Task: estimate the PET-OMAD-S (machine-learned potential) result for SrPdSb (P63/mmc).
Answer: bulk modulus 57 GPa

Task: estimate the DFT-PBEsol result for AgTlSSe (I2₁2₁2₁) (remark: without LO-TO splitting).
Answer: top optical phonon 259 cm⁻¹

Q: What does hybrid DFT (HSE06) give for Zr3C2 (R-3m) (on the lattice of Ta3C2)?
A: The theoretical band gap is 0.00 eV.

Q: What does DD-r2SCANH give for InS (R3m) (at the lattice parameters of InSe)?
A: The theoretical band gap is 1.72 eV.
Measurements on unstrained InS (orthorhombic, Pnnm) find a band gap of 2.07 eV (4.2 K).

Q: What does DFT (r2SCAN) give for ordered In₀.₄Ga₀.₄Al₀.₂P (Imm2)?
A: The lattice constant a is 3.979 Å, the lattice constant b is 19.98 Å, the lattice constant c is 5.632 Å, the density is 4.087 g/cm³ and the mean distance to the nearest neighbour is 2.396 Å.

Task: estimate the DFT-PBEsol result for WPd2 (Immm) (+3% biaxial strain in the (001) plane).
Answer: density of states within about 0.2 eV of the Fermi level 0.591 states/eV per atom, mean Fermi velocity 5.042 10⁵ m/s, energy relative to the unstrained cell 40.35 meV/atom and mean in-plane stress, positive in tension 13.98 GPa

Q: What does hybrid DFT (HSE06) give for InMnP (P4/nmm)?
A: The theoretical band gap is 0.00 eV.

Q: What does DFT (r2SCAN) give for InSb (P4₂/mnm) (remark: doubtful: the gap is so narrow that the bands may be crossed or inverted)?
A: The theoretical smallest direct gap is 0.099 eV.
As measured, InSb (cubic, F-43m) has a band gap of 0.18 eV (300 K).

Q: What does MACE-MPA-0 (machine-learned potential) give for spinel MgSc₂Se₄ (Fd-3m)?
A: The volume is 25.5 Å³ per atom.

Q: What does DFT-PBEsol give for LaNiO₄ (P-1) (+2% strain along [001], no Poisson relaxation)?
A: The density of states within about 0.2 eV of the Fermi level is 0.521 states/eV per atom, the spin polarisation near the Fermi level is -74.53 %, the largest spin moment on one atom is 0.504 μB, the energy relative to the unstrained cell is 2.578 meV/atom and the uniaxial stress, positive in tension is 3.220 GPa.

Task: estimate the hybrid DFT (HSE06) result for Pd₇In (Fm-3m) (remark: doubtful).
Answer: density of states within about 0.2 eV of the Fermi level 0.941 states/eV per atom

Task: estimate the DFT (r2SCAN) result for Mo2PdIr5 (Amm2).
Answer: volume 14.4 Å³ per atom

Q: What does B3PW91 give for MgGeO3 (R32)?
A: The theoretical band gap is 5.22 eV.
Measurements on MgGeO3 (Pbca) find an optical gap of 5.68 eV (polycrystal, 295 K, diffuse reflectance).

Q: What does DFT (r2SCAN) give for c-BAs (+2% (110) biaxial strain, out-of-plane dimension fixed) (remark: without LO-TO splitting)?
A: The top optical phonon is 683 cm⁻¹.
In experiments on unstrained BAs (zinc blende, F-43m), the highest zone-centre phonon is 698 cm⁻¹ (single crystal, 294 K, Raman spectroscopy).

Task: estimate the DFT-PBEsol result for SrBaCu2As2 (P-3m1).
Answer: elastic constant C33 85.73 GPa, elastic constant C44 37.75 GPa, Poisson's ratio (Hill average) 0.233, longitudinal speed of sound in a polycrystal 4.375 km/s, transverse speed of sound in a polycrystal 2.581 km/s and elastic Debye temperature 300.0 K

Q: What does r2SCAN+rVV10 give for OsPdAs (F-43m)?
A: The volume is 15.8 Å³ per atom.

Task: estimate the LAK result for CuGeSb (P2₁3).
Answer: density of states within about 0.4 eV of the Fermi level 0.440 states/eV per atom

Task: estimate the hybrid DFT (HSE06) result for KTl2TaO4 (Cm).
Answer: theoretical smallest direct gap 4.262 eV

Q: What does DFT (r2SCAN) give for MgZrIrIn (F-43m)?
A: The lattice constant a is 6.597 Å, the density is 9.774 g/cm³, the mean distance to the nearest neighbour is 2.857 Å, the shortest distance from Ir to its first shell of neighbours is 2.857 Å and the longest distance from Ir to its first shell of neighbours is 2.857 Å.

Task: estimate the DFT-PBEsol result for ordered In₀.₂₅Ga₀.₇₅As₀.₂₅Sb₀.₇₅ (Cm) (at 3 gigapascals).
Answer: density of states within about 0.2 eV of the Fermi level 0.372 states/eV per atom

Task: estimate the PBEsol+SOC result for Fe₄CoNi (P2/m).
Answer: density of states within about 0.4 eV of the Fermi level 1.006 states/eV per atom, largest spin moment on one atom 2.565 μB and largest orbital moment on one atom, in size 0.071 μB

Task: estimate the DFT (r2SCAN) result for wurtzite InN (P63mc) (+3% uniaxial strain along [1-100], other dimensions held).
Answer: mean distance to the nearest neighbour 2.185 Å, shortest distance from N to its first shell of neighbours 2.185 Å and longest distance from N to its first shell of neighbours 2.192 Å

Q: What does r2SCAN+SOC give for ordered Sn₀.₅Si₀.₁₂₅Ge₀.₃₇₅ (R3m)?
A: The theoretical band gap is 0.00 eV.

Task: estimate the SG4 result for SnHf2SiO8 (Cmmm).
Answer: mean electron mass 0.39 electron masses